Simulation summary

Q: What does PBEsol+D3(BJ) give for the (010) surface of Si2CGe (Cm) (6.8 Å film)?
A: The ionization energy is 5.0 eV.

Task: estimate the PBEsol result for a (110)-oriented surface of orthorhombic SnSiO₄ (C222₁) (15.3 Å thick).
Answer: ionization energy 8.3 eV

Task: estimate the r2SCAN result for a (010)-oriented surface of orthorhombic SnCd₂O₄ (Pbam) (14.9 Å thick).
Answer: ionization energy 6.1 eV

Q: What does PBE give for a (100)-oriented surface of tetragonal Ga₃As₂P (I-4m2) (4.0 Å thick)?
A: The ionization energy is 5.2 eV.

Task: estimate the vdW-DF result for the (100) surface of IrCoSi2 (P21) (4.6 Å film).
Answer: ionization energy 4.8 eV

Q: What does LDA give for a (110)-oriented surface of tetragonal SnZnSb₂ (I-42d) (8.8 Å thick)?
A: The ionization energy is 4.7 eV.

In the lab, TiO2 (P42/mnm) shows an ionisation energy of 7.57 eV (single crystal, (001) face, UPS work function plus XPS valence-band edge).
Task: estimate the r2SCAN result for a (001)-oriented surface of TiO₂(B) (C2/m) (12.5 Å thick).
Answer: ionization energy 7.2 eV

Q: What does PBEsol give for the (110) surface of SnGe (F-43m) (6.6 Å film, hydrogen-capped)?
A: The ionization energy is 4.6 eV.

Task: estimate the MS2 result for a (110)-oriented surface of chalcopyrite CdGeAs₂ (4.2 Å thick).
Answer: ionization energy 5.5 eV

As measured, PbS (Fm-3m) has an ionisation energy of 5 eV (photoemission threshold).
Task: estimate the HSEsol result for a (001)-oriented surface of B1 PbS (15.0 Å thick).
Answer: ionization energy 4.8 eV

Task: estimate the optB86b-vdW result for a (0001)-oriented surface of α-Ga₂O₃ (R-3c) (6.7 Å thick).
Answer: ionization energy 7.4 eV

Task: estimate the TPSS result for a (110)-oriented surface of rutile ZnF₂ (13.6 Å thick).
Answer: ionization energy 8.2 eV

Task: estimate the RPBE result for a (11-20)-oriented surface of rhombohedral GaInAsSb (R3m) (6.4 Å thick).
Answer: ionization energy 4.5 eV

Task: estimate the rev-vdW-DF2 result for a nanosheet of monoclinic PtSnSe₄ (C2/m) (layer count 2).
Answer: ionization energy 5.6 eV

Q: What does HSE06@PBE give for a nanosheet of rhombohedral InB₂N₃ (R-3c) (layer count 2)?
A: The ionization energy is 6.3 eV.

Q: What does WC give for the (110) surface of K2BrI (P4/mmm) (11.9 Å film)?
A: The ionization energy is 5.0 eV.

As measured, SiO2 (amorphous) has an ionisation energy of 9.4 eV.
Task: estimate the r2SCAN result for a (110)-oriented surface of orthorhombic tridymite (SiO₂) (C222₁) (13.1 Å thick).
Answer: ionization energy 6.7 eV

Q: What does PBE give for the (11-20) surface of Ga2PAs (P3m1) (3.9 Å film)?
A: The ionization energy is 5.7 eV.

Task: estimate the PBE result for the (11-20) surface of Y2O2Se (P-3m1) (7.7 Å film).
Answer: ionization energy 4.4 eV

Task: estimate the LDA result for a nanosheet of rhombohedral BiSbS₃ (R3m) (layer count 3) (remark: doubtful).
Answer: ionization energy 5.8 eV

Task: estimate the LDA result for the (11-20) surface of Hg2SSe (P3m1) (4.3 Å film).
Answer: ionization energy 5.7 eV

Task: estimate the PBEsol result for a (100) film of HfTiO4 (about 12 Å thick (on the ordered crystal's own axes), with Se for the outermost O).
Answer: ionization energy 6.0 eV

In the lab, the (10-10) surface of ZnO (P63mc) shows an ionisation energy of 7.82 eV ((10-10) face).
Q: What does PBEsol give for a (10-10)-oriented surface of ZnO (11.4 Å thick)?
A: The ionization energy is 5.9 eV.

Q: What does PBE give for a sheet of W2MoTe2SSe3 (remark: doubtful)?
A: The ionization energy is 5.0 eV.